Computed values

Nb₂VZrHfN₅ (Imm2, no. 44) / PBE / density ρ 8.759 g/cm³ / average nearest-neighbour interatomic distance 2.183 Å / cell length a 3.127 Å / length of lattice vector b 4.437 Å / cell parameter along the c axis 15.76 Å / mean bond length between the V site and its 6 nearest neighbours 2.184 Å
Al₂Ga₃As₂Sb₃ (Cm, no. 8) / WC / average volume per atom 27 Å³/atom
Al₂YLuO₆ (P4/mmm, no. 123) / PBEsol / formation enthalpy -3.2 eV/atom
B2NP (P3m1), -1% biaxial strain in the (11-20) plane / GFN1-xTB (tight binding) / strain energy 3.322 meV per atom / average of the two in-plane principal stresses (tension taken as positive) -6.043 GPa
FeMnBi₂O₆ (R3, no. 146) / MACE-MPA-0 (machine-learned potential) / average volume per atom 13 Å³/atom
FeVCs₂F₈ (P2/c, no. 13) / PBE+U / cell length a 7.923 Å / length of lattice vector b 6.700 Å / cell parameter along the c axis 11.20 Å / β angle of the conventional unit cell 134.9 deg
vanadium(IV) selenide (VSe₂), atomically thin sheet / PBE / vacuum work function 5.0 eV
cadmium metastannate (CdSnO₃) (Pnma, no. 62) / SevenNet-l3i5+D3(BJ) (machine-learned potential) / relative energy vs. the R32 polymorph -33.14 meV per atom
wurtzite boron monoarsenide / MACE-MPA-0+D3(BJ) (machine-learned potential) / elastic tensor component C44 67.26 GPa
SrKCO₃F (P-6m2, no. 187) / GLLB-SC / CBM effective mass 0.65 m0
2H-tungsten(IV) selenide, +1% biaxial strain in the (0001) plane / GLLB-SC / harmonic mean of the directional hole effective masses 0.808 m0 [measured: WSe2 (monolayer, P63/mmc): hole mass = 0.45 m_e (monolayer, temperature dependence of Shubnikov-de Haas oscillation amplitude)]
In2SeS, sheet, +1.2% biaxial strain in its plane / BLYP / strain energy 1.738 meV per atom / mean normal membrane stress (tension positive) 0.684 N/m